First-principles data

[HSE] Cd5HgS4Te2 (No. 1): calculated largest energy gap near the Fermi level = 0.864 eV, calculated occupied-unoccupied gap = 0.864 eV
[AM05] c-trizirconium tetranitride (No. 220): calculated largest energy gap near the Fermi level = 0.612 eV, calculated occupied-unoccupied gap = 0.612 eV [measured: band gap 1.6 eV (cubic (c-Zr3N4))]
[DD-RSH-CAM] M-yttrium orthoniobate: calculated largest energy gap near the Fermi level = 6.582 eV, calculated occupied-unoccupied gap = 6.582 eV [measured: band gap 4.56 eV (monoclinic fergusonite, powder, 300 K, diffuse reflectance)]
[r²SCAN] K2HgSeTe (No. 11): calculated largest energy gap near the Fermi level = 1.058 eV, calculated occupied-unoccupied gap = 1.058 eV
[DFT-LDA] ordered YSc1.5Ga0.5N3 (No. 12): calculated largest energy gap near the Fermi level = 0.228 eV, calculated occupied-unoccupied gap = 0.228 eV
[r2SCAN+rVV10] InCrO3 (R-3), neutral In-on-Cr antisite, 40-atom cell: calculated largest energy gap near the Fermi level = 1.722 eV, calculated occupied-unoccupied gap = 1.722 eV
[GGA-PBEsol] In5AlP3As3 (No. 1), Si-for-P substitution (Si_P) (site 3 of 3), site fraction 1/6: calculated largest energy gap near the Fermi level = 0.229 eV, calculated occupied-unoccupied gap = 0.000 eV
[LC-ωPBE] Ag3P11 (Cm), Au substituting for Ag (site 3 of 3), 1 in 6: calculated largest energy gap near the Fermi level = 5.736 eV, calculated occupied-unoccupied gap = 5.736 eV
[r2SCAN+D3(BJ)-ATM] Ba4BiI5 (Immm), neutral Ba vacancy (7-fold site), 30-atom cell: calculated largest energy gap near the Fermi level = 1.101 eV, calculated occupied-unoccupied gap = 0.000 eV
[HSE] YScO4 (Cm), Ti substituting for Y, 25% Ti: calculated largest energy gap near the Fermi level = 1.436 eV, calculated occupied-unoccupied gap = 0.000 eV, total spin magnetic moment of the cell = 1 Bohr magnetons, maximum spin magnetic moment on a single atom = 0.220 Bohr magnetons
[HSE06+D3(BJ)] HfSnTe4 (No. 36), neutral Xe interstitial (Xe_i), 36-site supercell: calculated largest energy gap near the Fermi level = 0.746 eV, calculated occupied-unoccupied gap = 0.746 eV
[HSE] K2PbSeTe (No. 2), Au-for-Pb substitution (Au_Pb), site fraction 1/6: calculated largest energy gap near the Fermi level = 1.098 eV, calculated occupied-unoccupied gap = 0.529 eV, total spin magnetic moment of the cell = 1 Bohr magnetons, maximum spin magnetic moment on a single atom = 0.177 Bohr magnetons
[HSE] CsTiO6I (No. 149), neutral Ar interstitial (Ar_i), 27-site supercell: calculated largest energy gap near the Fermi level = 3.764 eV, calculated occupied-unoccupied gap = 3.764 eV
[GGA-PBEsol] CdZn4S4Se (I-4m2), Br substituting for Se, 1 in 5: calculated largest energy gap near the Fermi level = 1.531 eV, calculated occupied-unoccupied gap = 0.000 eV
[r2SCAN+rVV10] ScZrTaO6 (No. 102), neutral Sc on the Zr site (Sc_Zr), 36-site supercell: calculated largest energy gap near the Fermi level = 3.908 eV, calculated occupied-unoccupied gap = 0.000 eV
[HSE] ordered WSSe0.5Te0.5 (No. 156) (remark: doubtful): calculated largest energy gap near the Fermi level = 0.354 eV
[optB88-vdW] ordered Cd0.25Hg0.25Zn0.5Te (No. 8): calculated largest energy gap near the Fermi level = 0.339 eV, calculated occupied-unoccupied gap = 0.339 eV
[HSE] germanium disulphide (GeS2) (No. 43), Ir-for-Ge substitution (Ir_Ge) (site 1 of 2), dopant: Ir, 16.7%: calculated largest energy gap near the Fermi level = 1.267 eV, calculated occupied-unoccupied gap = 1.267 eV, total spin magnetic moment of the cell = 1 Bohr magnetons, maximum spin magnetic moment on a single atom = 0.417 Bohr magnetons [measured: undoped GeS2 (phase not stated): band gap 3.4 eV]
[r2SCAN0] MgZrRhAl (No. 216), neutral Rh on the Mg site (Rh_Mg), 32-site supercell: calculated largest energy gap near the Fermi level = 0.693 eV, calculated occupied-unoccupied gap = 0.000 eV
[HSE] MgMoF5 (No. 15), neutral Mg vacancy (V_Mg), 28-site supercell (remark: not the ground state): calculated largest energy gap near the Fermi level = 1.600 eV, calculated occupied-unoccupied gap = 0.137 eV, total spin magnetic moment of the cell = 10 Bohr magnetons, maximum spin magnetic moment on a single atom = 1.719 Bohr magnetons
[HSE12] AgCu2PS4 (No. 31): calculated largest energy gap near the Fermi level = 2.933 eV, calculated occupied-unoccupied gap = 2.933 eV
[HSE] GeSH2 (No. 8): calculated largest energy gap near the Fermi level = 3.085 eV, calculated occupied-unoccupied gap = 3.085 eV
[HSE] CdZn5SeTe5 (No. 156), neutral Cu interstitial (Cu_i), 36-site supercell: calculated largest energy gap near the Fermi level = 1.599 eV, calculated occupied-unoccupied gap = 0.000 eV
[HSE] IrN2 (P21/c), Ge substituting for N (site 2 of 2), 1 in 32: calculated largest energy gap near the Fermi level = 0.633 eV, calculated occupied-unoccupied gap = 0.000 eV